Simulation summary

crystal	symmetry	case	theory	remark	ΔE_f [eV/atom]	experimental value
Hg2SSe	P3m1, trigonal	-	PET-OMat-S (machine-learned potential)	-	-0.2	-
NiAl6	I4/mmm, tetragonal	-	DFT-PBEsol	-	-0.2	-
WReSe2Te2	P3m1, trigonal	-	DFT-PBE	doubtful: it includes the strain energy of another functional's geometry	0.0	-
In2GaAlAs4	P3m1, trigonal	-	DFT-PBEsol	-	-0.2	-
ε-cobalt monosilicide	-	-	SevenNet-l3i5 (machine-learned potential)	-	-0.6	formation enthalpy -94.59 kJ/mol, or -0.4902 eV/atom (298 K, Knudsen effusion mass spectrometry)
GaInAsSb	Pmm2, orthorhombic	-	PET-MAD-S 1.6 (machine-learned potential)	-	-0.3	-
Hf2PtNiSi2	P21/m, monoclinic	-	DFT-PBEsol	-	-1.1	-
D022 VAl3	I4/mmm	-	PW91	-	-0.3	formation enthalpy -111 kJ/mol (at 298 K, by calorimetry)
SnGe	F-43m	-	DFT-PBEsol	doubtful: it includes the strain energy of another functional's geometry	0.0	-
AgCuAs2Te2	Pmn21, orthorhombic	-	DFT-PBE	-	0.0	-
ScZrCo2In	Cmmm, orthorhombic	-	DFT-PBEsol	doubtful: it includes the strain energy of another functional's geometry	-0.4	-
SnGeSi6	P1, triclinic	P1 configuration, 56% heteroatomic pairs	DFT-PBEsol	doubtful: it includes the strain energy of another functional's geometry	0.1	-